First-principles data

Ge2PdPt [Pmn2_1, orthorhombic], +1% uniaxial deformation along [100]
functional: SevenNet-0 (machine-learned potential)
E_strained − E_unstrained: 0.195 meV per atom
uniaxial tensile stress (negative in compression): 0.369 GPa

Os2Th [Fd-3m, cubic]
functional: PET-OMat-S (machine-learned potential)
polycrystalline longitudinal sound velocity: 3.610 km/s
polycrystalline transverse sound velocity: 1.038 km/s
Debye temperature derived from elastic moduli: 131.4 K

AlC6 [P6/mmm, hexagonal]
functional: DFT (PBE)
N(E) within ~0.2 eV of EF: 0.251 states/eV per atom

Hg2AsBr [P3m1]
functional: DFT (PBEsol)
remark: without LO-TO splitting
highest phonon wavenumber at q = 0 (without LO–TO splitting): 190 1/cm

rocksalt GaN, under biaxial strain of -4.5% in the (001) plane
functional: DFT (PBE)
average volume per atom: 9 Å3/atom
lab value: unstrained GaN (P63mc): volume 11.52 Å³/atom (diffraction)

ZrNiAl [P-62m], -3% biaxial strain in the (0001) plane
functional: DFT (PBEsol)
remark: doubtful
E_strained − E_unstrained: 4.642 meV per atom

PbSeSnTe [P4/mmm, tetragonal], +3% (001) biaxial strain, out-of-plane dimension fixed
functional: DFT (PBE)
E_strained − E_unstrained: 18.13 meV per atom
average in-plane stress (σxx + σyy)/2 (tensile > 0): 2.903 GPa

EuSb2Si [P3m1, trigonal]
functional: DFT (PBEsol)
remark: doubtful
N(E) within ~0.2 eV of EF: 0.873 states/eV per atom
spin polarization near the Fermi level: 32.67 %

LaPb3 [Pm-3m, cubic]
functional: r2SCAN meta-GGA
average volume per atom: 30 Å3/atom
lab value: volume 30.16 Å³/atom (diffraction)

CoNiSi6V [I4mm, tetragonal]
functional: SevenNet-l3i5 (machine-learned potential)
lowest optical-branch frequency at the BZ center (negative for an imaginary mode): 137.0 1/cm

Na6ZnCd2 [C2/m]
functional: DFT (PBEsol)
mean first-shell distance ⟨R⟩ for the Cd site: 2.601 Å

AgMnV2O6 [Cmcm]
functional: PBE+U
average volume per atom: 11 Å3/atom